Calculated properties

livingstonite (HgSb4S8)
functional: rVV10
formation enthalpy: -0.27 eV/atom

Mo5Ge3 (space group P63/mcm)
functional: DFT-r2SCAN
formation enthalpy: 0.01 eV/atom

α-indium(I) chloride
functional: BLYP
remark: it relaxed far from the starting structure
formation enthalpy: -1.03 eV/atom
experiment: formation enthalpy -186.2 kJ/mol, or -0.9649 eV/atom (298.15 K)

Ni2ZrSn (space group Fm-3m)
functional: r2SCAN+rVV10
formation enthalpy: -0.52 eV/atom

rock-salt lithium iodide
functional: BLYP
formation enthalpy: -1.26 eV/atom
experiment: formation enthalpy -270.3 kJ/mol, or -1.401 eV/atom (cubic, 298 K)

In(OH)3 (indium(III) hydroxide) (space group R-3)
functional: DFT-HSE06
formation enthalpy: -1.30 eV/atom
experiment: In(OH)3 (Im-3): formation enthalpy -895 kJ/mol, or -1.33 eV/atom (298 K)

sulvanite Cu3VS4 (space group P-43m)
functional: r2SCAN-L
formation enthalpy: -0.68 eV/atom

RuO2 (ruthenium(IV) oxide) (space group Pa-3)
functional: PBE0
formation enthalpy: -0.99 eV/atom
experiment: RuO2 (tetragonal, P42/mnm): formation enthalpy -305 kJ/mol (298 K)

Heusler Ni2NbGa
functional: DFT-r2SCAN
formation enthalpy: -0.36 eV/atom

CsLu7S11 (space group Cmce)
functional: rev-vdW-DF2
formation enthalpy: -2.09 eV/atom

3C-silicon carbide
functional: DFT-PBE
formation enthalpy: -0.20 eV/atom
experiment: formation enthalpy -65.3 kJ/mol (cubic, beta, 298.15 K)

Zn2P2S6 (zinc phosphorus trisulfide) (space group C2/m)
functional: BEEF-vdW
formation enthalpy: -0.42 eV/atom

blythite (Mn5Si3O12)
functional: MS2
formation enthalpy: -2.18 eV/atom

C40 TaSi2 (space group P6422)
functional: r2SCAN+D4
formation enthalpy: -0.49 eV/atom
experiment: formation enthalpy -119 kJ/mol (298 K)

Ti2GeC MAX phase (space group P6_3/mmc)
functional: vdW-DF-cx
formation enthalpy: -0.92 eV/atom

Tb4GaSbS9 (space group Aea2)
functional: vdW-DF2
formation enthalpy: -1.68 eV/atom

KSb5S8 (space group Pc)
functional: DFT-r2SCAN
formation enthalpy: -0.48 eV/atom

Pb2O3 (lead sesquioxide) (space group P2_1/c)
functional: DFT-r2SCAN
formation enthalpy: -1.10 eV/atom
experiment: formation enthalpy -491.7 kJ/mol (298 K)

B2 LaMg
functional: DFT (LDA)
formation enthalpy: -0.08 eV/atom
experiment: formation enthalpy -5.7 kcal/mol (298 K)

tetragonal strontium tungstate
functional: DFT-r2SCAN
formation enthalpy: -2.89 eV/atom
experiment: formation enthalpy -1639 kJ/mol, or -2.832 eV/atom (298 K, Barin's thermochemical tables)

ScRh3 (space group Pm-3m)
functional: SCAN
formation enthalpy: -0.67 eV/atom
experiment: formation enthalpy -207 kJ/mol (give or take 0.015, by direct synthesis calorimetry)

Heusler Rh2CuSn
functional: HSE06, corrected for spin-orbit coupling
formation enthalpy: -0.54 eV/atom

Li2B4O7 (LTB) (space group I4_1cd)
functional: BLYP
formation enthalpy: -2.54 eV/atom
experiment: formation enthalpy -804 kcal/mol (298 K)

B2 MgAg
functional: B3LYP
formation enthalpy: -0.28 eV/atom
experiment: formation enthalpy -36.9 kJ/mol (at 273 K, by solution calorimetry)

θ-copper dialuminide (space group I4/mcm)
functional: r2SCAN+rVV10
formation enthalpy: -0.15 eV/atom
experiment: formation enthalpy -40.2 kJ/mol, or -0.139 eV/atom (θ)

YRh2 (space group Fd-3m)
functional: PET-MAD (a learned potential that was trained on r2SCAN), at its own relaxed structure and not DFT's
formation enthalpy: -0.80 eV/atom
experiment: formation enthalpy -196.2 kJ/mol (powder, direct synthesis calorimetry at 1473 K)

Cu2ZnSiS4 (copper zinc silicon sulfide) (space group Pmn2_1)
functional: B3LYP
formation enthalpy: -0.71 eV/atom

orthorhombic perovskite lanthanum gallate
functional: r2SCAN+D4
formation enthalpy: -3.03 eV/atom

calcite (calcium carbonate)
functional: r2SCANh
formation enthalpy: -2.45 eV/atom
experiment: formation enthalpy -1206.9 kJ/mol (298 K)

NbFeSb (space group F-43m)
functional: LAK
formation enthalpy: -0.05 eV/atom

eitelite Na2Mg(CO3)2
functional: revTPSS
formation enthalpy: -1.87 eV/atom

copper aluminate spinel
functional: r2SCANh
formation enthalpy: -2.57 eV/atom
experiment: formation enthalpy -1823 kJ/mol (298 K)